DFT results

In experiments on BP (F-43m), the band gap is 2.0 eV (300 K). HSEsol predicts that zinc-blende BP has a calculated maximum bandgap in the neighbourhood of the Fermi energy of 1.910 eV and a calculated HOMO-LUMO energy gap ΔEHL of 1.910 eV.
r2SCAN+D4 predicts that Bi3SbS2Te4 (space group Cm) (remark: doubtful: it includes the strain energy of another functional's geometry) has a formation enthalpy of -0.29 eV atom⁻¹.
GGA-PBE predicts that the (100) surface of TiSi (space group Cmmm) (7.3 Å film) has a specific surface energy of 1.57 J/m2.
PBE+D3(BJ) gives fluorine incorporated on the oxygen sublattice (FO) in SnO (space group Pmn2_1) (biaxial ε∥ = -0.5% on (010), 6.25% F) a unit cell dimension a of 3.334 Å, a b of 5.688 Å, a unit-cell edge length c of 3.848 Å, an average distance from the impurity site to the 3 nearest atoms of 2.377 Å and a ΔV_atom/V_atom of -0.794 %.
HSEsol predicts that a freestanding sheet of ZrSnS4 (space group P2/m) (1 layer thick) has a valence band maximum below the vacuum level of 7.19 eV.
r²SCAN gives YNi5 (space group P6/mmm) a net magnetization of 0.30 Bohr magnetons per atom.
BLYP gives gallium incorporated on the silicon sublattice (GaSi) in HfNi2Si2 (space group I4/mmm) (biaxial ε∥ = -1.6% on (001), 25% Ga) an electronic DOS in a window of about ±0.4 eV centered on the Fermi energy of 0.624 states/eV per atom.
HSE06@PBE gives alpha-quartz GeO2(0001) (space group P3_221) (film 5.7 angstroms in thickness) a valence band maximum below the vacuum level of 9.52 eV.
GGA-PBEsol predicts that a neutral chlorine-on-platinum antisite defect in orthorhombic PtCs2Cl3F3 (space group #42) (supercell size: 36 atoms) has a total spin moment per cell of 1 μB.
Experimentally, bulk Ni (Fm-3m) has a band gap of 0 eV (a metal, no gap). GGA-PBE predicts that the (111) surface of Ni (space group Fm-3m) (16.3 Å film) has a calculated VBM–CBM gap of 0.00 eV.
GGA-PBEsol predicts that fct FePt(110) (film 5.7 angstroms in thickness) has a net magnetization of 1.76 Bohr magnetons per atom.
GGA-PBE predicts that a neutral native silver interstitial (Ag_{i}) in tetragonal AgGaS2 (32-atom simulation cell) has a maximum displacement of a host atom from its unrelaxed position of 1.757 Å.
PBEsol0 predicts that a neutral tungsten-site vacancy (VW) in WSe2 (space group P6_3/mmc) (-1.2% biaxial strain in the (0001) plane, 24-atom supercell) has a total spin moment per cell of 0.014 μB and a maximum spin magnetic moment on a single atom of 0.007 μB.
GGA-PBEsol predicts that Hf3NbN4 (space group Pm-3m) has an electronic DOS in a window of about ±0.4 eV centered on the Fermi energy of 0.378 states/eV per atom.
GGA-PBEsol predicts that InGaO3(0001) (space group R-3) (film 18.8 angstroms in thickness) has a specific surface energy of 1.19 J/m2.
GGA-PBE gives sulfur incorporated on the nitrogen sublattice (SN) (site 3 of 3) in BaSi6N8 (space group Imm2) (1 out of 16) (remark: doubtful) a substitution energy of 2.69 eV.
GGA-PBE predicts that the (010) surface of CuAl7 (space group Cmmm) (17.3 Å film) (remark: doubtful: the k-mesh, or the interpolation on it, may be too coarse) has an electronic DOS in a window of about ±0.2 eV centered on the Fermi energy of 0.407 states/eV per atom.
LDA gives ordered Hf0.75Zr0.25N(100) (space group Imm2) (film 7.8 angstroms in thickness) an electronic DOS in a window of about ±0.2 eV centered on the Fermi energy of 0.563 states/eV per atom.
GGA-PBEsol gives RbZrFeAs2(100) (space group I-4m2) (film 6.3 angstroms in thickness) a specific surface energy of 0.98 J/m2.
GGA-PBEsol predicts that Fe4AlGeO8 (space group F-43m) (remark: doubtful) has an electronic DOS in a window of about ±0.4 eV centered on the Fermi energy of 0.429 states/eV per atom and a spin polarization near EF of -93.64 %.
r2SCAN+rVV10 gives a neutral tellurium-site vacancy (VTe) (next to 3 As) in Ge2As2Te5 (space group P-3m1) (36-site supercell, all Δμ = 0 relative to the elemental phases) (remark: doubtful: it includes the strain energy of another functional's geometry) a formation enthalpy of 1.60 eV.
HSEsol gives CuFeTi2O6 (space group R3) a calculated maximum bandgap in the neighbourhood of the Fermi energy of 1.345 eV, a calculated HOMO-LUMO energy gap ΔEHL of 1.345 eV and a maximum spin magnetic moment on a single atom of 4.002 μB.
GGA-PBEsol predicts that MgZnCd4O6 (space group C2) has a mean atomic volume of 14.7 Å³/atom.
revPBE+D3(BJ) gives Cu2ZnPbS4 (space group I-4) a calculated VBM–CBM gap of 0.00 eV.
When VO2 (P21/c) is measured, the work function is 4.81 eV. GGA-PBEsol predicts that the (001) surface of rutile VO2 (space group P42/mnm) (7.0 Å film) has a workfunction of 4.71 eV.
rVV10 predicts that rutile MgF2(001) (space group P4_2/mnm) (film 7.6 angstroms in thickness) has an electron affinity χ of 2.21 eV.
r²SCAN predicts that CrSi2(110) (space group I4/mmm) (film 4.3 angstroms in thickness) (remark: doubtful) has an electronic DOS in a window of about ±0.2 eV centered on the Fermi energy of 0.799 states/eV per atom.
GGA-PBEsol predicts that antimony incorporated on the tin sublattice (SbSn) (6-fold site) in Sn3GeSi2N8 (space group Imm2) (1 out of 6) has a unit cell dimension a of 5.923 Å, a b of 6.183 Å, a unit-cell edge length c of 8.495 Å, an average distance from the impurity site to the 6 nearest atoms of 2.094 Å and a ΔV_atom/V_atom of 1.034 %.
GGA-PBEsol predicts that a neutral tin-on-lithium antisite (SnLi) (site 1 of 6) in Li7Sn2 (space group Cmmm) (36-atom simulation cell) has a mean radial displacement of the defect's first coordination shell (positive outward) of 0.112 Å and a maximum displacement of a host atom from its unrelaxed position of 0.239 Å.
GGA-PBE gives gold incorporated on the magnesium sublattice (AuMg) (next to 4 In and 8 Mg) in Mg6AgIn (space group P4/mmm) (1 out of 24) a unit cell dimension a of 4.491 Å, a unit-cell edge length c of 8.426 Å, an average distance from the impurity site to the 12 nearest atoms of 3.099 Å and a ΔV_atom/V_atom of -1.479 %.
PBE+D3(BJ) predicts that As substituting for Te in TaTe2 (space group P63/mmc) (1 in 16) has an average distance from the impurity site to the 3 nearest atoms of 2.579 Å.
LDA gives a neutral lithium interstitial defect (Li_{i}) in Y2O3 (space group R-3c) (30-atom simulation cell) a total spin moment per cell of 1 μB and a maximum spin magnetic moment on a single atom of 0.069 μB.